SrAl4 (space group I4/mmm, tetragonal) | r2SCAN+D4 | density of states N(E) averaged over approximately E_F ± 0.2 eV: 0.234 states/eV per atom
HfSnSe4 (space group P4/mmm, tetragonal) | PBE | crystallographic density D_x: 6.734 g/cm3 | average nearest-neighbor distance ⟨d_NN⟩: 2.846 Å | a-axis length: 4.640 Å | cell parameter along the c axis: 7.020 Å | mean distance d_avg of the 8 nearest atoms from the Sn site: 3.012 Å
MoReS4 (space group Pmma, orthorhombic), uniaxial [010] strain of +1.5% | PBE+D3(BJ) | calculated E_gap: 0.00 eV
HfSSe (space group P3m1), -4.5% uniaxial strain along [0001] | LDA (VWN) | calculated minimum direct energy gap: 1.195 eV
GeSi9 (space group Cm, monoclinic), +2% [010] uniaxial strain, lateral dimensions fixed | GFN1-xTB (tight binding) | calculated minimum direct energy gap: 0.802 eV
Pt2GeSi (space group Pmc2_1, orthorhombic) | MACE-MPA-0 (machine-learned potential) | ΔH_f: -0.58 eV atom⁻¹
Sn5Si11 (space group Pm, monoclinic) | HSEsol | calculated E_gap: 0.00 eV
InGa2AsSb2 (space group P3m1, trigonal) | MACE-MPA-0 (machine-learned potential) | average volume per atom: 30.0 Å³/atom
CdSn2Te3 (space group P-3m1, trigonal) | SevenNet-l3i5 (machine-learned potential) | ΔH_f: -0.29 eV atom⁻¹
NiAs-type chromium monotelluride, shear strain of +3.6% between the [1-100] and [0001] directions | LDA (VWN) | density of states N(E) averaged over approximately E_F ± 0.2 eV: 0.673 states/eV per atom | spin polarisation near the Fermi level: 37.79 % | maximum spin magnetic moment on a single atom: 3.492 μ_B; vs lab value: unstrained CrTe (NiAs type, P63/mmc): ordered moment = 2.45 μB (for Cr)
lithium iodide (space group Fm-3m, cubic) | PBEsol (remark: without LO-TO splitting) | highest-frequency Γ mode without LO–TO splitting: 159 1/cm; vs lab value: LiI (Fm-3m): highest zone-centre phonon = 144 cm⁻¹ (film, far-infrared transmission)
Cd2MgSSe2 (space group I-4m2, tetragonal) | SevenNet-l3i5 (machine-learned potential) | min. optical phonon freq. at Γ (imag. as negative): 51.02 1/cm
beta-tin(II) fluoride | HSE06@PBE | calculated E_gap: 4.05 eV
ZnSnO3 (space group Cm) | PBEsol (remark: doubtful) | average volume per atom: 11.8 Å³/atom
Gd2GaAlO6 (space group Cm, monoclinic) | LAK | maximum spin magnetic moment on a single atom: 6.700 μ_B
CsPbClBr2 (space group P4/mmm), -4.5% uniaxial strain along [100] | PBE+D3(BJ) | average volume per atom: 38.5 Å³/atom
Hf2SeSF4 (space group P4/mmm, tetragonal) | PBE | calculated minimum direct energy gap: 1.292 eV
rutile stannic oxide, shear strain of +2.25% between the [100] and [001] directions | PBE | hole effective mass (harmonic mean over directions): 1.502 m_e
AgLiTa2O6 (space group Cmmm, orthorhombic), pressure: 6 GPa | RPBE | m_e*: 0.41 m_e
stannous oxide (space group Cmc2_1, orthorhombic), pressure: 2 GPa | rev-vdW-DF2 | calculated minimum direct energy gap: 1.503 eV; vs lab value: SnO (P4/nmm) at ambient pressure: smallest direct gap = 2.27 eV
MgCdSn2O6 (space group R3) | PBE | a-axis length: 5.455 Å | cell parameter along the c axis: 14.65 Å | crystallographic density D_x: 6.205 g/cm3 | average nearest-neighbor distance ⟨d_NN⟩: 2.094 Å | shortest center-to-vertex distance in the Sn coordination polyhedron: 2.069 Å | longest Sn–neighbour distance in the first coordination sphere: 2.153 Å
Sn4S5Se3 (space group R3m, rhombohedral), -0.8% (0001) biaxial strain | LDA (remark: doubtful: the gap is so narrow that the bands may be inverted) | hole effective mass (harmonic mean over directions): 0.647 m_e
TiSe2, sheet, on the lattice of TiS2 | LDA | electron work function: 5.41 eV
AgInP2C2 (space group P-3m1), at 3 GPa | PBEsol | a-axis length: 2.894 Å | cell parameter along the c axis: 11.31 Å | crystallographic density D_x: 6.246 g/cm3 | average nearest-neighbor distance ⟨d_NN⟩: 2.171 Å | mean distance d_avg of the 3 nearest atoms from the P site: 1.810 Å